Calculated properties

HSE predicts that Zr2CO (R-3m, no. 166) has a formation enthalpy of -1.91 eV atom⁻¹. SevenNet-0 (machine-learned potential) gives ScCuAg2 (P4mm) a shear modulus (VRH average) of 17.50 GPa, an aggregate Young's modulus Y (VRH) of 49.25 GPa, a second-order elastic constant C11 of 105.5 GPa, a second-order elastic constant C12 of 91.27 GPa, a second-order elastic constant C13 of 76.82 GPa and a second-order elastic constant C33 of 98.68 GPa. HSE gives Ba3Mg2As4 (C2/m, no. 12) a cell volume per atom of 29.6 Å³/atom. HSE12 gives FrRuF6 (R-3) a net spin moment of 0.38 μB/atom. TASK predicts that SnCd5S2Te4 (Cm) has a near-Fermi-level density of states (DOS, window half-width ≈ 0.4 eV) of 0.071 states/eV per atom. HSE predicts that TaSnSi2CGe3 (Cm) has a cell volume per atom of 20.8 Å³/atom. GGA-PBEsol predicts that GaSiSb (P-3m1, no. 164) has a formation enthalpy of 0.05 eV atom⁻¹. DFT-LDA predicts that KBiO2 (C2/c) (remark: doubtful: it relaxed to a cell whose proportions differ from the given one's by over 8%) has a cell volume per atom of 17.2 Å³/atom. Experiment gives KBiO2 (C2/c) a volume of 18.92 Å³/atom (diffraction). GGA-PBEsol gives NaAsS2 (C2/c, no. 15) (remark: doubtful) a mean electronic dielectric constant ε∞ of 7.657 and a long-wavelength index of refraction (isotropic average) of 2.767. r²SCAN predicts that Sn2Si7Ge (Cm, no. 8) has an electron effective mass m* of 0.27 m0. HSE gives AgAlSnTe4 (I-4, no. 82) a calculated band-gap energy of 1.32 eV. r²SCAN predicts that Mg2Zn4S2Te3Se (C2) has a hole effective mass mh* harmonically averaged over directions of 0.362 m0, a frequency of the highest optical mode at Γ in the computed cell of 330.3 1/cm and an enthalpy of mixing ΔH_mix from the Imm2 end members MgZn2SSe2 and MgZn2STe2 of -0.447 meV/atom. r²SCAN predicts that HfTiTa2Ge2 (P4mm, no. 99) has a near-Fermi-level density of states (DOS, window half-width ≈ 0.4 eV) of 0.463 states/eV per atom, a frequency of the highest optical mode at Γ in the computed cell of 257.4 1/cm and an enthalpy of mixing ΔH_mix from the P4/nmm end members HfTaGe and TiTaGe of 9.458 meV/atom. GGA-PBEsol gives Ta2Sn (I4/mmm) a resistivity ρ at 300 K of 19.9 micro-ohm cm. GGA-PBEsol gives ZnTa2N4 (Fd-3m) a K0 of 221 GPa. r2SCAN+rVV10 gives LiScSn2O6 (R3, no. 146) a cell volume per atom of 11.4 Å³/atom. HSEsol+SOC gives Ge5SSe3Te (R3m, no. 160) a calculated band-gap energy of 0.51 eV. HSE gives LiFeF6 (R-3, no. 148) (applied [0001]–[11-20] shear of +3.6%) a frequency of the lowest Γ-point optical mode (negative values denote imaginary frequencies) of 68.66 1/cm. r²SCAN predicts that In2SnTe5 (P1) has a frequency of the lowest Γ-point optical mode (negative values denote imaginary frequencies) of 30.22 1/cm. SCAN+rVV10 predicts that Mg2BiAsP2 (P1, no. 1) has an electron effective mass m* of 0.14 m0. optB88-vdW gives BaMn2PbGe (Cmcm, no. 63) (remark: not the ground state) a net spin moment of 1.26 μB/atom. HSE predicts that AlBN2 (P3m1, no. 156) has a calculated Eg (direct) of 6.559 eV. HSE03 predicts that GdSnAl3 (I4mm, no. 107) has a frequency of the lowest Γ-point optical mode (negative values denote imaginary frequencies) of 70.20 1/cm. HSE06+D3(BJ) gives BiInSe3 (R3m) a formation enthalpy of -0.52 eV atom⁻¹.